At the PBEsol level, GeBiSbSe4 (space group I-4m2) shows a formation energy from the elements of -0.19 eV/atom.
At the PBEsol level, monoclinic HfGe4SiN8 (space group No. 12) (-1.5% [001] uniaxial strain) shows an a-axis length of 10.23 Å, a lattice constant b of 5.876 Å, a c-axis length of 5.821 Å, a D_calc of 7.038 g/cm³, an average nearest-neighbor distance of 1.923 Å and a minimum first-shell distance around N of 1.857 Å.
At the r²SCAN level, trigonal Pb2GeGa5 (space group No. 156) shows a volume per atom of 25.1 Å^3/atom.
According to revPBE+D3(BJ), rhombohedral bismuth selenide has a Hill shear modulus of 29.90 GPa, a Hill Young's modulus E_H of 74.21 GPa, an elastic constant C11 of 97.73 GPa, an elastic constant C12 of 24.64 GPa, an elastic constant C13 of 32.30 GPa and an elastic constant C33 of 62.22 GPa. Experimentally, Bi2Se3 (R-3m) has a Young's modulus of 70 GPa (film, on c-plane sapphire, approximate, Berkovich nanoindentation).
According to PBE0@PBE, monoclinic SnGeSi10 (space group No. 8) has a calculated direct band gap of 1.510 eV.
At the PBEsol level, Ge (space group Ia-3) shows a volume per atom of 20.8 Å^3/atom. When Ge (Fd-3m) is measured, the volume is 22.63 Å³/atom (298 K, diffraction).
According to r2SCAN+rVV10, tetragonal tin monoxide (initialized in the P4/nmm phase) has a formation energy from the elements of -1.45 eV/atom. Experimentally, it has a formation enthalpy of -68.4 kcal/mol, or -1.48 eV/atom (single crystal, 298 K).
According to rSCAN, rhombohedral CaB2SnO6 (space group No. 148) has a volume per atom of 10.9 Å^3/atom. In experiments on it, the volume is 10.96 Å³/atom (diffraction).
At the PBE level, trigonal Nb2CN (space group No. 156) ((0001)-plane biaxial strain: +1.5%) (remark: doubtful) shows a mean Fermi velocity ⟨v_F⟩ of 3.859 10⁵ m/s.
According to r²SCAN, orthorhombic Ca3GeS (space group No. 74) (-3% [010] uniaxial strain) has a maximum distance from Ca to its first-shell neighbors of 2.911 Å and an average strain perpendicular to the loading direction of 0.627 %.
At the PBE+U level, orthorhombic SrSb2V2O9 (space group No. 41) shows a formation energy from the elements of -2.31 eV/atom.
At the HSE06 level, hexagonal scandium oxide (space group No. 191) shows a calculated electronic band gap of 3.01 eV. As measured, Sc2O3 (bixbyite, Ia-3) has a band gap of 6.3 eV.
At the r2SCAN+rVV10 level, SnS2 (space group Fd-3m) shows a volume per atom of 23.1 Å^3/atom.
According to PBEsol, 2H-silver aluminate has a min. optical phonon freq. at Γ (imag. as negative) of 48.65 cm-1, an average high-frequency dielectric constant of 5.951, a long-wavelength index of refraction (isotropic average) of 2.439 and a birefringence (n_e − n_o) of -0.172.
At the HSE06@PBE level, orthorhombic hafnium silicate (space group No. 46) shows a calculated electronic band gap of 6.08 eV. Measurements on HfSiO4 (amorphous) find a band gap of 6.0 eV.
According to rigid-ion Morse (force field), ZrO2 (space group Pca21) has a Debye temperature from elastic constants of 747.6 K.
According to LDA, Ba2TiSnO6 (space group Fm-3m) has a formation energy from the elements of -3.04 eV/atom.
At the TPSS level, clinoenstatite-type magnesium metagermanate (at p = 4.5 GPa) shows an electron band mass of 0.34 mₑ.
According to LDA, rhombohedral SnZnTe2 (space group No. 166) (at p = 3 GPa) has a mean density of states in a window of roughly ±0.2 eV centred on E_F of 0.324 states/eV per atom and a mean Fermi velocity ⟨v_F⟩ of 8.466 10⁵ m/s.
At the PBE level, tetragonal SrZnOsO4 (space group No. 107) (at p = 6 GPa) shows a mean density of states in a window of roughly ±0.2 eV centred on E_F of 0.418 states/eV per atom.
At the SCAN level, monoclinic TiMo3N4 (space group No. 10) shows a mean density of states in a window of roughly ±0.2 eV centred on E_F of 0.441 states/eV per atom.
According to PBEsol, orthorhombic Sr2HfTiO6 (space group No. 38) ([001]–[100] shear strain: +4.5%) has a strain energy per atom of 6.769 meV/atom and a shear stress of 3.723 GPa.
According to rev-vdW-DF2, orthorhombic TaMoSn2S8 (space group No. 25) (+1% biaxial (010) strain at constant perpendicular cell length) (remark: doubtful: it relaxed to a cell whose proportions differ from the given one's by over 8%) has a mean density of states in a window of roughly ±0.4 eV centred on E_F of 0.460 states/eV per atom, a strain energy per atom of 1.196 meV/atom and a mean in-plane normal stress in the tension-positive convention of 0.990 GPa.
At the rVV10 level, hexagonal AgInPCl (space group No. 187) shows a volume per atom of 26.8 Å^3/atom.